Compound  Symmetry  System  Functional  Remark  Result  measured
KNaHI  P4mm  -  HSE06@PBE  -  calculated minimum vertical band gap 4.699 eV  -
AlIn3P4  P-43m  +2% uniaxial strain along [110]  DFT-PBEsol  -  calculated bandgap energy 1.1 eV  AlIn3P4 (alloy, P63mc): band gap 2.05 eV (nanostructure, 300 K, cathodoluminescence)
SrCr2Nb2O9  Cmc21  -  PBE+U  -  atomic volume 13 Å3/atom  -
KScHf2O6  I-42m  -  DFT-r2SCAN  -  harmonic average of the effective mass of holes over crystal directions 1.237 m_0  -
Co₃Cu₂  P3m1  under biaxial strain of -2% in the (0001) plane  DFT-PBE  -  lattice strain Δd/d0 of the (0001) planes 1.267 %  -
ilmenite-type magnesium metastannate  -  -  DFT-r2SCAN  -  atomic volume 11 Å3/atom  -
ordered Ta₀.₅Nb₀.₅P  Imm2  under biaxial strain of +2% in the (100) plane  WC  -  energy relative to the unstrained structure 12.59 meV atom⁻¹; mean in-plane stress σ∥ (positive = tensile) 6.167 GPa  -
MgGeN2  R3m  +0.8% biaxial strain in the (0001) plane  DFT-PBEsol  -  length of lattice vector a 3.225 Å; cell length c 16.15 Å; density ρ 4.279 g/cm^3; mean NN distance 1.882 Å; shortest bond length from Mg to its first coordination sphere 2.000 Å; maximum distance from Mg to its first-shell neighbors 2.143 Å  unstrained MgGeN2 (Pna21): density 4.41 g/cm³ (X-ray density, X-ray powder diffraction)
LaSbFe₂O₆  R32  -  DFT-r2SCAN  -  magnetic moment per atom 0.9 μB per atom  -
VP₂O₇  P2₁  under biaxial strain of +2.4% in the (100) plane  DFT-PBE  -  magnetic moment per atom 0.1 μB per atom  -
AuCuSn₂  Imm2  -  PET-OMat-S (machine-learned potential)  without LO-TO splitting  maximum zone-center phonon frequency (no LO-TO splitting) 213 cm^-1  -
HfSTe  P3m1  -  rVV10  -  DOS within ~0.4 eV of EF 0.231 states/eV per atom  -
ordered MoS₁.₅Se₀.₅  -  2D slab  PBE0@PBE  -  calculated bandgap energy 2.9 eV  -
Ge₃C  P-4m2  +2.4% biaxial strain in (110), no Poisson relaxation  GFN1-xTB (tight binding)  -  calculated bandgap energy 0.0 eV  -
ordered Mg₀.₅Zn₀.₅O  Pm  under biaxial strain of +1% in the (010) plane  GLLB-SC  -  electron effective mass m* 0.36 m_0  -
B₃AlN₂As₂  P3m1  -  DFT-r2SCAN  doubtful: it includes the strain energy of another functional's geometry  heat of formation -0.3 eV per atom  -